{"compound": "tetragonal Sc₂LaCu", "space_group": "P4mm", "method": "LDA", "electronic density of states near the Fermi level (within about 0.2 eV) [states/eV per atom]": 1.637, "average Fermi velocity [10⁵ m/s]": 2.045, "maximum local spin moment [μB]": 0.000}
{"compound": "orthorhombic CaMgC₃", "space_group": "Pmn2₁", "method": "optB88-vdW", "remark": "doubtful: it includes the strain energy of another functional's geometry", "E_f [eV/atom]": -0.2}
{"compound": "L12 TiIr3", "space_group": "Pm-3m", "observed": "volume 14.36 Å³/atom (diffraction)", "method": "rev-vdW-DF2", "average volume per atom [Å^3/atom]": 14}
{"compound": "cubic Sc₃GaO", "space_group": "Pm3̄m", "method": "PET-OMAD-S (machine-learned potential)", "Hill shear modulus [GPa]": 63.60, "E_VRH [GPa]": 159.2, "elastic constant C11 [GPa]": 201.8, "elastic constant C12 [GPa]": 59.12, "elastic constant C44 [GPa]": 58.92, "Poisson's ratio (Voigt–Reuss–Hill average)": 0.251}
{"compound": "Hf₂AlC MAX phase", "method": "SOGGA", "E_f [eV/atom]": -0.7}
{"compound": "rhombohedral B₄PAsSb₂", "space_group": "R3m", "method": "HSE06", "E_f [eV/atom]": 0.1}
{"compound": "Sr2TeI2", "space_group": "P-3m1", "system": "+2% biaxial strain in the (0001) plane", "method": "vdW-DF-cx", "average volume per atom [Å^3/atom]": 42}
{"compound": "rhombohedral Be₃ZnS₃Te", "space_group": "R3m", "method": "PBEsol", "reciprocal of the direction-averaged inverse hole effective mass [mₑ]": 0.405, "Hill shear modulus [GPa]": 47.54, "E_VRH [GPa]": 119.0, "elastic constant C11 [GPa]": 153.6, "elastic constant C12 [GPa]": 50.36}
{"compound": "WZ indium(III) phosphide", "observed": "InP (F-43m): volume 25.03 Å³/atom (diffraction)", "method": "GFN1-xTB (tight binding)", "average volume per atom [Å^3/atom]": 27}
{"compound": "Rb2TlCO3F", "space_group": "P21/m", "method": "HSE06", "average volume per atom [Å^3/atom]": 20}
{"compound": "zincblende aluminum arsenide", "space_group": "F4̄3m", "observed": "volume 22.67 Å³/atom (diffraction)", "method": "PBEsol", "average volume per atom [Å^3/atom]": 23}
{"compound": "TiNiGe", "space_group": "P-6m2", "system": "on the lattice of TiIrGe", "method": "AM05", "remark": "doubtful", "maximum local spin moment [μB]": 0.000}